First-principles data

formula & space group & system & observed & theory & result \\
\hline
L12 Co$_{3}$Ta & Pm$\bar{3}$m & substitutional Sr impurity at the Ta site, 1 in 8 & - & r2SCAN+rVV10 & substitution energy 5.57 eV \\
Ni & Fm-3m & Be substituting for Ni, 1 in 27 & - & OFR2 & density of states within about 0.4 eV of the Fermi level 1.326 states/eV per atom; spin polarisation near the Fermi level -62.96 %; net spin moment of the cell 14.98 μB; largest spin moment on one atom 0.620 μB \\
Y$_{5}$P$_{4}$S & - & (100) thin film, about 9 Å thick ({310} on the underlying cubic axes) & - & r2SCAN & density of states within about 0.2 eV of the Fermi level 0.226 states/eV per atom \\
L10 NiMn & P4/mmm & - & a = 2.61, c = 3.49 Å (diffraction) & PBEsol & lattice constant a 2.867 Å; lattice constant c 2.875 Å; density 7.987 g/cm³; mean distance to the nearest neighbour 2.485 Å; mean distance from Ni to its 12 nearest neighbours 2.612 Å \\